Simulation summary

When the (0001) surface of alpha-Zr (P63/mmc) (7.8 Å film) is calculated with DFT-PBEsol, the workfunction is 4.34 eV. Experiment gives Zr (P63/mmc) a work function of 4.05 eV (photoelectric measurement).